Calculations on MnBiBa3F5 (space group No. 129) with r2SCAN+U yield a largest atomic moment of 4.47 μB, a magnetisation of 0.00 T and a lead of parallel spins over the best other order of -212 meV per magnetic atom.
With PBE, we obtain for 1T-lithium vanadium disulfide a magnetic moment of 0.0 μB/atom.
Calculations on double perovskite RuLuBa2O6 with r²SCAN yield a formation energy of -2.8 eV/atom.
With r2SCAN+U+rVV10, we obtain for cesium nickel chloride (CsNiCl3) (space group No. 194) a calculated least direct gap of 3.41 eV. Measurements on it find an optical gap of 3.51 eV (powder, diffuse reflectance).
With r2SCAN+U+rVV10, we obtain for CoSrI4 (space group No. 88) a formation energy of -1.1 eV/atom.
With r²SCAN, we obtain for AlAuRb2As2 (space group No. 84) a magnetic moment of 0.0 μB/atom.
Calculations on LiMoF4 (space group I41md) with r2SCAN+U yield a largest atomic moment of 1.69 μB, a magnetisation of 0.00 T and a lead of parallel spins over the best other order of -1 meV per magnetic atom.
Calculations on SnRh2BaGe (space group No. 129) with r²SCAN yield a formation energy of -0.7 eV/atom.
With r²SCAN, we obtain for ZnTh2TiP2N8 (space group C2) a magnetic moment of 0.0 μB/atom.
Calculations on CdTiO3 (space group Pmc21) with HSE06 yield a calculated band gap of 4.0 eV. When CdTiO3 (phase not stated) is measured, the band gap is 2.8 eV.
With PBE, we obtain for K4As2O7 (space group No. 12) a formation energy of -1.6 eV/atom.
Calculations on Cu9O2(PO4)4(OH)2 (space group P-1) with r²SCAN yield a magnetic moment of 0.0 μB/atom.
With the Hubbard-I limit (on PBEsol, with multiplets scaled as the lanthanides' are), we obtain for UAsS (space group P4/nmm) a f ion's valence in the Hubbard-I limit of 3 and an energy to bring an electron from the filled bands into the f shell, in the Hubbard-I limit of 5.2 eV.
Calculations on NiMnY (space group No. 63) with r²SCAN yield a calculated band gap of 0.0 eV.
Calculations on MnK2IO6 (space group No. 139) with HSE06 yield a calculated least direct gap of 1.75 eV.
Calculations on K2Cr4O13 (space group C2) with r²SCAN yield a formation energy of -1.8 eV/atom.